Task: estimate the PBEsol result for Zr4TiVN6 [No. 156].
Answer: volume 10.8 Å³ per atom

Task: estimate the PBEsol result for CuAsS [Pmn21].
Answer: volume 16.7 Å³ per atom
When CuAsS (Pnma) is measured, the volume is 19.37 Å³/atom (diffraction).

Task: estimate the r2SCAN result for PtGe [No. 12] (external pressure of 2 GPa).
Answer: volume 17.9 Å³ per atom
Experimentally, PtGe (Pnma) at ambient pressure has a volume of 16.08 Å³/atom (diffraction).

Task: estimate the PBEsol result for beta-cristobalite-type GeO2 [No. 122].
Answer: volume 16.1 Å³ per atom
In experiments on GeO2 (P42/mnm), the volume is 9.21 Å³/atom (diffraction).

Task: estimate the HSE06+D3(BJ) result for VClBr3 [No. 31] (external pressure of 1 GPa).
Answer: volume 29.1 Å³ per atom

Q: What does PBEsol give for Zr2Cu2Ag2InAl [No. 115]?
A: The volume is 16.8 Å³ per atom.

Q: What does r2SCAN give for La4N3 [Pm-3m]?
A: The volume is 21.0 Å³ per atom.

Q: What does HSE06 give for Ba2MnZn2As2O2 [No. 139] (biaxially strained by +0.5% in the (001) plane)?
A: The volume is 19.7 Å³ per atom.

Task: estimate the LDA result for Ba3InO [No. 221].
Answer: volume 31.0 Å³ per atom

Task: estimate the PET-OMat-S (machine-learned potential) result for AlAs [No. 136] (under uniaxial strain of -2.4% in the [110] direction).
Answer: volume 24.4 Å³ per atom
Experimentally, unstrained AlAs (F-43m) has a volume of 22.67 Å³/atom (diffraction).

Task: estimate the PBEsol result for Zn4Te3O [No. 215].
Answer: volume 23.1 Å³ per atom

Q: What does PBEsol give for BaSrTiS4 [No. 11]?
A: The volume is 26.0 Å³ per atom.

Task: estimate the r2SCAN result for RbK2ScCl6 [No. 148].
Answer: volume 32.1 Å³ per atom

Q: What does r2SCAN give for chalcopyrite CuTlTe2 (biaxially strained by -0.5% in the (001) plane)?
A: The volume is 31.3 Å³ per atom.

Task: estimate the PET-OMat-S (machine-learned potential) result for OsPdP [F-43m].
Answer: volume 14.7 Å³ per atom

Q: What does r2SCAN give for ScFeAu4 [P4/mmm]?
A: The volume is 17.2 Å³ per atom.

Task: estimate the LDA result for AgYScAl [No. 216].
Answer: volume 20.7 Å³ per atom

Q: What does r2SCAN give for BaSrScNbO6 [No. 8] (biaxially strained by +1% in the (001) plane)?
A: The volume is 13.8 Å³ per atom.

Task: estimate the GFN1-xTB (tight binding) result for ordered GaP0.8Sb0.2 [No. 119].
Answer: volume 23.7 Å³ per atom

Task: estimate the r2SCAN result for InAl5P6 [P3m1].
Answer: volume 21.4 Å³ per atom

Q: What does PBEsol give for CaLa2HfO6 [No. 146]?
A: The volume is 14.6 Å³ per atom.

Task: estimate the GFN1-xTB (tight binding) result for HfV3N4 [I4/mmm].
Answer: volume 8.5 Å³ per atom

Q: What does HSE06 give for ScRhPt2 [No. 123] (under uniaxial strain of +1% in the [100] direction)?
A: The volume is 15.3 Å³ per atom.

Task: estimate the LDA result for AgAlS2 [No. 156].
Answer: volume 17.5 Å³ per atom
Experiment gives AgAlS2 (P3m1) a volume of 18.14 Å³/atom (diffraction).

Task: estimate the r2SCAN+D3(BJ) result for Ga6Se5S [No. 156].
Answer: volume 24.0 Å³ per atom

Q: What does PBEsol give for Ti2ZnAl3 [No. 166]?
A: The volume is 15.3 Å³ per atom.

Task: estimate the r2SCAN+D3(BJ) result for Sb6S3Se2Te4 [No. 8] (external pressure of 1.5 GPa).
Answer: volume 27.8 Å³ per atom

Q: What does PBEsol give for LiO [No. 189] (under uniaxial strain of +2% in the [1-100] direction)?
A: The volume is 8.2 Å³ per atom.
Experiment gives unstrained LiO (P63/mmc) a volume of 8.47 Å³/atom (diffraction).

Task: estimate the r2SCAN result for ZnS [No. 156].
Answer: volume 19.6 Å³ per atom
In experiments on ZnS (8-layer polytype, P63mc), the volume is 19.71 Å³/atom (diffraction).

Task: estimate the HSE06 result for tetragonal YC2 [No. 139] (under uniaxial strain of +2% in the [110] direction).
Answer: volume 14.0 Å³ per atom
In the lab, unstrained YC2 (I4/mmm) shows a volume of 13.95 Å³/atom (diffraction).

Task: estimate the HSE06 result for LaCd2 [No. 191].
Answer: volume 27.3 Å³ per atom

Q: What does PET-MAD-S 1.6 (machine-learned potential) give for BaSrPt2Ge6 [No. 38] (under uniaxial strain of -1% in the [001] direction)?
A: The volume is 21.1 Å³ per atom.